Ca2In (Pnma) by r²SCAN -> shear modulus 17.8 GPa, Young's modulus 44.5 GPa, Poisson ratio 0.25, density 3.36 g/cm³, hydrostatic bulk modulus 29.0 GPa, universal anisotropy index 0.54
Y6TaO12 (R-3, rhombohedral) by r²SCAN -> shear modulus 78.7 GPa, Young's modulus 203 GPa, Poisson ratio 0.29, density 5.85 g/cm³, hydrostatic bulk modulus 163 GPa, universal anisotropy index 0.06
VMn6Al5 (Immm) by r²SCAN -> shear modulus 55.4 GPa, Young's modulus 138 GPa, Poisson ratio 0.25, density 5.11 g/cm³, hydrostatic bulk modulus 90.8 GPa, universal anisotropy index 5.5
Ca2CuSn2 (C2/m) by r²SCAN -> shear modulus 34.1 GPa, Young's modulus 84.0 GPa, Poisson ratio 0.23, density 5.00 g/cm³, hydrostatic bulk modulus 51.6 GPa, universal anisotropy index 0.08
GdScGe2O7 (C2, monoclinic) by r²SCAN -> shear modulus 43.5 GPa, Young's modulus 118 GPa, Poisson ratio 0.35, density 5.24 g/cm³, hydrostatic bulk modulus 124 GPa, universal anisotropy index 3.2
Ti2FeAs (P21/m, monoclinic) by r²SCAN -> shear modulus 46.0 GPa, Young's modulus 123 GPa, Poisson ratio 0.34, density 6.19 g/cm³, hydrostatic bulk modulus 128 GPa, universal anisotropy index 14
La8CuAu2 (C2/m, monoclinic) by r²SCAN -> shear modulus 16.2 GPa, Young's modulus 42.3 GPa, Poisson ratio 0.30, density 7.75 g/cm³, hydrostatic bulk modulus 35.8 GPa, universal anisotropy index 0.55
C16H12Mn3N2O16 (P-1) by r²SCAN+rVV10 -> shear modulus 17.3 GPa, Young's modulus 44.7 GPa, Poisson ratio 0.29, density 2.30 g/cm³, hydrostatic bulk modulus 31.7 GPa, universal anisotropy index 4.4
Ge3Te4 (C2/m, monoclinic) by r²SCAN+rVV10 -> shear modulus 21.0 GPa, Young's modulus 54.3 GPa, Poisson ratio 0.29, density 6.26 g/cm³, hydrostatic bulk modulus 43.8 GPa, universal anisotropy index 0.41
Mn4Ta2O9 (Cc, monoclinic) by r²SCAN+U -> shear modulus 64.6 GPa, Young's modulus 171 GPa, Poisson ratio 0.32, density 6.89 g/cm³, hydrostatic bulk modulus 160 GPa, universal anisotropy index 0.15; vs expt.: Mn4Ta2O9 (P-3c1): bulk modulus 153.3 GPa (powder, high-pressure synchrotron XRD); Mn4Ta2O9 (hexagonal, Mn4Nb2O9 type, P-3c1): density 6.81 g/cm³ (X-ray density)
CaRhAsO6 (P-31c) by r²SCAN -> shear modulus 55.2 GPa, Young's modulus 144 GPa, Poisson ratio 0.30, density 4.78 g/cm³, hydrostatic bulk modulus 110 GPa, universal anisotropy index 1.1
Ba3InGaGe2 (Imm2, orthorhombic) by r²SCAN -> shear modulus 22.3 GPa, Young's modulus 55.2 GPa, Poisson ratio 0.24, density 5.34 g/cm³, hydrostatic bulk modulus 35.2 GPa, universal anisotropy index 0.42